Computed values

[TM] ZnCo4Zr2Y [R-3m, rhombohedral] (remark: doubtful: it includes the strain energy of another functional's geometry): formation energy = -0.2 eV/atom
[PBEsol+DMFT] AlIr2Mn [P4/mmm, tetragonal]: largest lasting moment of a d shell in the paramagnet = 3.480 μB, largest instantaneous moment of a d shell = 3.660 μB
[PBEsol] Cu2LiF4 [Fd-3m, cubic]: density of states within about 0.4 eV of the Fermi level = 0.847 states/eV per atom, spin polarisation near the Fermi level = -82.79 %, largest spin moment on one atom = 0.424 μB
[HSE06] SnHg2SiP4 [I-4, tetragonal]: calculated band gap = 1.2 eV
[r2SCAN] Bi3Sr7O2 [I4/mmm, tetragonal] (remark: without LO-TO splitting): highest zone-center phonon = 285 cm-1
[PBEsol] PdCoSi4 [P4/mmm, tetragonal]: bulk modulus = 164 GPa
[PBEsol] CsRbOsCl4Br2 [I-4m2]: bulk modulus = 12 GPa
[MACE-MPA-0 (machine-learned potential)] Ni7Pt [P-6m2, hexagonal]: formation energy = 0.0 eV/atom
[r2SCAN] V4C2GaSn [P-6m2, hexagonal]: bulk modulus = 177 GPa
[r2SCAN+rVV10] NiPS3 [C2/m], +1% uniaxial strain along [100] (remark: doubtful): electron effective mass = 1.77 m_e
[PET-OMat-S (machine-learned potential)] hexagonal C40 TiSi2: elastic constant C44 = 71.05 GPa, Poisson's ratio (Hill average) = 0.215, longitudinal speed of sound in a polycrystal = 8.005 km/s, transverse speed of sound in a polycrystal = 4.821 km/s, elastic Debye temperature = 656.3 K [observed: TiSi2 (Fddd): Poisson's ratio = 0.24, longitudinal speed of sound = 8.629 km/s (single crystal, Hill average of Nakamura's measured single-crystal elastic constants), transverse speed of sound = 5.345 km/s (single crystal, Hill average of Nakamura's measured single-crystal elastic constants), Debye temperature = 662 K (single crystal, calorimetric, T^3 term of the specific heat)]
[HSE06+D3(BJ)] Mo3Se2Te4 [P3m1]: calculated band gap = 0.7 eV
[HSE06@PBE] HfSn4Se10 [P-3m1]: calculated band gap = 1.2 eV
[Tersoff (force field)] Ge3Si [P21/m], -2% biaxial strain in the (001) plane: energy relative to the unstrained cell = 10.40 meV/atom, mean in-plane stress, positive in tension = -3.878 GPa
[HSE06] RhCs2Cl5 [P4/mmm, tetragonal]: magnetic moment = 0.0 μB/atom
[PBEsol] Ga2MgS2Se2 [P1, triclinic]: electron effective mass = 0.21 m_e